| Formula | Space group | Case | Functional | Remark | Result | experimental value |
|---|---|---|---|---|---|---|
| NaCl-type NaBr | - | 4.5 GPa | r2SCAN meta-GGA | - | volume per atom 22.6 Å3/atom | NaBr (Fm-3m) at ambient pressure: volume = 26.64 Å³/atom (diffraction) |
| ZrTiTa<sub>4</sub>Si<sub>12</sub> | P2, no. 3 | - | r2SCAN meta-GGA | - | calculated electronic band gap 0.00 eV | - |
| ZrCl<sub>4</sub> | P2/c, no. 13 | - | DFT (PBEsol) | - | calculated minimum vertical band gap 3.531 eV | - |
| Mn2Pd3Ni3 | P4mm | - | DFT-LDA | - | calculated electronic band gap 0.00 eV | - |
| LaLuAl<sub>2</sub>O<sub>6</sub> | P4/mmm, no. 123 | - | r2SCAN meta-GGA | - | crystal density 7.470 g/cc; nearest-neighbor distance averaged over all atoms 2.001 angstrom; lattice constant a 3.722 angstrom; lattice constant c 7.441 angstrom; mean bond length between the Lu site and its 12 nearest neighbours 2.600 angstrom | - |
| NbTi3Si2Ge2 | Pmmm | -1.5% uniaxial strain along [001] | DFT-LDA | - | volume per atom 14.8 Å3/atom | - |
| HfTiBr<sub>5</sub>Cl<sub>3</sub> | P1, no. 1 | (001) biaxial strain, ε<sub>∥</sub> = +3%, ε<sub>⊥</sub> = 0 | PBE+D3(BJ) | doubtful | conduction-band effective mass 4.09 m_0 | - |
| rocksalt BaO | Fm-3m, no. 225 | - | PBE+SOC | - | polycrystalline longitudinal sound velocity 4.601 km/s; aggregate shear-wave velocity V<sub>S</sub> 2.604 km/s; Debye characteristic temperature from elastic data 308.4 K | longitudinal speed of sound = 4.523 km/s (rock salt, 298 K, adiabatic, Hill average of single-crystal constants, ultrasonic pulse), transverse speed of sound = 2.436 km/s (rock salt, single crystal, 298 K, Hill average from single-crystal constants, ultrasonic pulse), Debye temperature = 320 K |